Simulation summary

r2SCAN meta-GGA gives the Pd3Sn4(100) surface [#12] (terminated by Sn over Pd) a surface energy averaged over both terminations of 0.93 J/m2 and an average of the principal surface stresses (mean of both faces, tension positive) of 0.2 N/m.
r2SCAN meta-GGA predicts that the Ca2ZrTiN4(10-1) surface [#10] (terminated by N over CaTi and, on the other side, terminated by N over CaZr) has a surface energy averaged over both terminations of 0.93 J/m2 and an average of the principal surface stresses (mean of both faces, tension positive) of 2.1 N/m.
HSE06 hybrid DFT predicts that the O–O complex (O_i–O_i) in HfZrO4 (hafnium zirconate) [#7] (alloy in an ordered configuration) has a complex binding energy for O_i^{0} + O_i^{0} → (O_i-O_i)^{0} (> 0 is attractive) of 0.15 eV.
r2SCAN meta-GGA predicts that N_i diffusion in cuprite red copper oxide (charge state -1) (remark: At the lowest form the closed shell isn't the lowest electronic state; In HSE06 the form with 2 unpaired electrons is 0.26 eV lower, and its own barrier is 1.32 eV) has a barrier to long-range migration in three dimensions of 1.20 eV.
r2SCAN meta-GGA gives the V3Zn2(103) surface [#139] (terminated by V over Zn, V and Zn) a work function φ of 4.13 eV.
r2SCAN meta-GGA predicts that the Sc3ZnN(111) surface [#221] (terminated by N over Sc3Zn and, on the other side, terminated by Sc3Zn over N) has a surface energy averaged over both terminations of 2.07 J/m2 and an average of the principal surface stresses (mean of both faces, tension positive) of -0.2 N/m.
r2SCAN meta-GGA predicts that the (10-10) surface of C14 NbCo2 [P63/mmc] (ending in Nb2Co over 2 Co) has a mean tensile surface stress (τ_11 + τ_22)/2 of 2.6 N/m.
HSE06 hybrid DFT predicts that the Zr–F complex (Zr_Si–F_O) in α-quartz silicon(IV) oxide [#154] has a complex binding energy for F_O^{+} + Zr_Si^{0} → (F_O-Zr_Si)^{+} (> 0 is attractive) of 1.06 eV and a complex binding energy for F_O^{-} + Zr_Si^{0} → (F_O-Zr_Si)^{-} (> 0 is attractive) of 0.91 eV.
r2SCAN+rVV10 with HSE06 band edges predicts that Bi vacancy in Ca6Bi2AsP [P21/c] has a ZPL (h⁺ capture at q = +1) of 0.71 eV, a Franck–Condon shift for hole capture at charge +1 of 0.32 eV, a mean energy of the phonons coupled to hole capture by a centre of charge +1 of 21 meV, a lower limit of the Huang-Rhys parameter for hole capture at q = +1 of 14.9, a classical activation energy for non-radiative capture of a hole by the defect with charge +1 of 0.12 eV and an emission peak energy for radiative hole capture in charge state +1 of 0.39 eV.
r2SCAN+rVV10 with HSE06 band edges gives a Sn dopant on an In site (Sn_In) in AgIn2SbTe2 [#36] a number of unpaired electrons in the +1 charge state of 0.00, a number of unpaired electrons in the 0 charge state of 1 and a number of unpaired electrons in the -1 charge state of 0.00.
r2SCAN meta-GGA predicts that a self-trapped electron in double perovskite Ba2MgWO6 [Fm-3m] has a polaron binding energy of 0.35 eV, a level depth from the CBM (E_CBM − E) of 1.27 eV and a distortion energy E_dist of 0.92 eV.
r2SCAN meta-GGA gives the (001) surface of β-Sn2P2O7 [P-1] (ending in Sn over O, from the bulk band edges) an electron affinity χ of 2.69 eV.
r2SCAN+rVV10 with HSE06 band edges gives a Na dopant on a Ba site (Na_Ba) in BaTe (barium monotelluride) [#194] (remark: further charges may be stable) an emission bandwidth at 300 K for electron capture by a center of charge 0 of 0.32 eV.
r2SCAN+U predicts that a random solid solution of LuVxNi1−xO3 (x = 0.75) [#62] has a ΔE_f of -3.12 eV atom⁻¹.
HSE06 hybrid DFT predicts that the α-stannous selenide(011) surface (terminated by Sn over Se, from the bulk band edges) has an electron affinity χ of 3.79 eV. In experiments on SnSe (orthorhombic (GeS-type, Pnma)), the electron affinity is 4.03 eV ((100) face, photoemission plus optical absorption).
r2SCAN with HSE06 band edges gives interstitial H in Bi3Ga5O12 [Ia-3d] (in the growth that favours it most) a formation energy at the VBM for charge state +1 of -1.33 eV and a formation energy at the VBM for charge state -1 of 4.96 eV.
HSE06 hybrid DFT gives the Sn–Cu complex (Sn_Ga–Cu_Ga) in GaAs (gallium monoarsenide) a transition level ε(0/-) measured from the VBM of 0.26 eV and a transition level ε(0/-) measured down from the CBM of 1.09 eV.
HSE06 hybrid DFT gives the BaMn2Bi2(101) surface [#139] (terminated by half a layer of Ba over Mn, from the bulk band edges) an ionization potential (IP) of 2.71 eV.
r2SCAN+rVV10 gives the α-hydrogen iodate(001) surface (terminated by O over O) a calculated band gap at the surface of 3.48 eV.
r2SCAN+U predicts that the calcite-type vanadium(III) borate(10-11) surface (terminated by half a layer of BO over O, from the bulk band edges) has an ionization potential (IP) of 6.10 eV.
HSE06 hybrid DFT predicts that a random solid solution of GdxBi1−xVO4 (x = 0.25) [#141] has a calculated band gap of 4.00 eV.
r2SCAN+rVV10 predicts that NbTeSe [#156] has a calculated E_gap with SO coupling of 0.00 eV.
r2SCAN with HSE06 band edges predicts that a missing Pt atom (V_Pt) in Zr2Pt2GaSb [#122] (growth conditions giving the lowest defect formation energy) has a formation energy at the VBM for charge state +2 of 1.82 eV, a formation energy at the VBM for charge state +1 of 1.61 eV, a formation energy at the VBM for charge state 0 of 1.59 eV and a formation energy at the VBM for charge state -1 of 2.79 eV.
r2SCAN+rVV10 gives a random solid solution of CdxPb1−xSe (x = 0.944) [#186] an average Cd–Se bond length of 2.65 angstrom and an average Pb–Se bond length of 2.91 angstrom.